Computed values

formula; symmetry; case; measured; functional; remark; result
VWAsP; Pmn21; (011) surface; -; r2SCAN meta-GGA; on the P side of (011), with the saddle 0.68 eV below the gas; r²SCAN barrier height E_b for dissociative chemisorption of gaseous H2O 0.00 eV
magnesium orthogermanate; Fd-3m, cubic; start: r²SCAN; Mg2GeO4 (spinel, Fd-3m): optical gap = 5.1 eV (film, spectroscopic ellipsometry); G₀W₀@r2SCAN; -; "minimum direct G0W0 band gap (r2SCAN starting point) 6.56 eV; E_g,dir − E_g (G0W0 on r2SCAN) 0.00 eV"
Nb7Ga24Bi intermetallic; P4/mmm, tetragonal; (001) face; -; r2SCAN meta-GGA; -; surface energy σ 1.0 J/m2
Mo31O45(SeO3); R3; -; -; r2SCAN+U; -; E_f -1.9 eV/atom
GeVO(PO4); Pna2_1, orthorhombic; -; -; HSE06 hybrid DFT; -; E_f -2.1 eV/atom
Gd2SCl4; C2/c, monoclinic; -; -; PBEsol ΔSCF, scaled to measurement; -; estimated E_abs (Ce³⁺, lowest 4f→5d) 3.52 eV
Pd5Au5In2; C2/m; (311) surface; -; r2SCAN meta-GGA; -; work function Φ 4.9 eV
Zr3O (zirconium oxide); R32, rhombohedral; (11-26) face; -; r2SCAN meta-GGA; -; surface energy σ 1.8 J/m2
DyPd7Au4 intermetallic; P-1, triclinic; -; -; r2SCAN meta-GGA; 4f moments left out; total magnetic moment per atom 0.0 μ_B/atom
Sc4AsTe3; Cmmm, orthorhombic; -; -; DFT (PBEsol); -; total magnetic moment per atom 0.0 μ_B/atom
Mg2Ni2Ta2O9; P-3c1; -; -; r2SCAN+U; -; calculated minimum direct band gap 3.99 eV
CdZn4Se5; R3m; -; Cd0.2Zn0.8Se (alloy, zincblende, F-43m): band gap = 2.37 eV (film, 300 K, spectroscopic ellipsometry); G0W0 with spin-orbit coupling; -; calculated band-gap energy 2.1 eV
Nb3C (niobium carbide); Pmmn, orthorhombic; interstitial selenium atom; -; r2SCAN meta-GGA; with one C atom pushed out of its site, with the framework broken; interstitial selenium binding energy -1.97 eV
Bi2CdTiO6 (bismuth cadmium titanium oxide); R3, rhombohedral; -; -; r2SCAN meta-GGA; -; total magnetic moment per atom 0.0 μ_B/atom
NaTl-type LiZn; Fd-3m; -; -; DFT (PBEsol); -; "density ρ 4.33 g/cc; decomposition energy ΔE_d (compound minus competing phases) -21 meV atom⁻¹; electronic DOS g(E_F) 0.30 per eV per atom"
SrGa2As2O7(0001) slab; R32, rhombohedral; atoms: as cut; -; r2SCAN+rVV10; -; "ionisation potential from a semi-local functional 2.17 eV; χ (semilocal DFT) -2.30 eV"
Ti4AgZn; P4/mmm; -; -; r2SCAN meta-GGA; -; total magnetic moment per atom 0.0 μ_B/atom
Zr3GeO8; I-42m, tetragonal; -; -; G0W0 with the Bethe-Salpeter equation (from r2SCAN); estimated for the indirect exciton, with the direct one at 5.69 eV; calculated optical gap E_opt from G_0W_0 plus the Bethe-Salpeter equation 5.47 eV
AgSbTe; C2/m, monoclinic; elements: metals; -; r2SCAN meta-GGA; -; lowest antisite pair formation energy 0.63 eV
CuHg2AlSe4 (copper mercury aluminum selenide); I-42m, tetragonal; -; -; r2SCAN+rVV10; -; total magnetic moment per atom 0.0 μ_B/atom
magnesium telluride(110) slab; F-43m, cubic; atoms: as cut; -; r2SCAN+rVV10; -; "ionisation potential from a semi-local functional 5.27 eV; χ (semilocal DFT) 2.18 eV"
InSiS3; P1; -; -; a learned potential, on slabs that it relaxed and DFT didn't; -; "weighted surface energy ⟨γ⟩ from the Wulff construction (slabs optimised with an ML potential, not with DFT) 0.62 J/m2; relative area of the predominant {hkl} family on the equilibrium crystal shape (ECS), from MLIP-optimized slabs without DFT reoptimization 19 %; flatness of the equilibrium crystal shape from slabs relaxed with a machine-learning potential rather than DFT 1.09; elongation of the equilibrium crystal shape from slabs relaxed with a machine-learned potential rather than DFT 1.07; sphericity of the equilibrium crystal shape from slabs relaxed with a machine-learning potential rather than DFT 0.945"
Mg2Zn3SeS4; I-4m2; -; -; r2SCAN meta-GGA; -; "G 27 GPa; elastic modulus 71 GPa"
ScGeSe3; R-3; -; -; DD-RSH-CAM with spin-orbit coupling; -; calculated energy by which the lowest direct gap exceeds the band gap with the DD-RSH-CAM functional 0.22 eV
Ce2Mn2Co15; R-3m; -; -; r2SCAN meta-GGA; -; "density ρ 8.58 g/cc; decomposition energy ΔE_d (compound minus competing phases) 15 meV atom⁻¹; energy of cohesion 4.56 eV/atom; electronic DOS g(E_F) 0.76 per eV per atom"
V3Ni12Al intermetallic; P-6m2, hexagonal; -; -; r2SCAN meta-GGA; -; E_f -0.3 eV/atom
FeB-type TiSi; Pnma; (210) surface; -; RPBE; on (210), next to Si and Ti; "dissociative adsorption barrier of gas-phase H2 (RPBE) 0.51 eV; RPBE activation energy for H2* dissociation 0.68 eV; RPBE energy of the H2 dissociation transition state relative to the gas-phase molecule and clean surface 0.51 eV; RPBE dissociative adsorption energy of H2 (adjacent fragments) 0.12 eV"
TaRhP (tantalum rhodium phosphide); Pnma, orthorhombic; -; -; r2SCAN+rVV10; -; volume 14 Å^3/atom
ZrNbN2 (zirconium niobium nitride); R-3m, rhombohedral; -; -; r2SCAN meta-GGA; -; "density ρ 7.76 g/cc; decomposition energy ΔE_d (compound minus competing phases) 108 meV atom⁻¹; energy of cohesion 6.95 eV/atom; electronic DOS g(E_F) 0.35 per eV per atom"
YInSe3; I41/amd; -; -; HSE06 hybrid DFT; -; calculated band-gap energy 1.8 eV
Cs2MgTe2 (cesium magnesium telluride); Ibam, orthorhombic; -; -; HSE06 hybrid DFT; -; calculated minimum direct band gap 3.38 eV
FeSb3C8N8H20F24; P1; -; -; HSE06+D3; the magnetic order is undecided; total magnetic moment per atom 0.0 μ_B/atom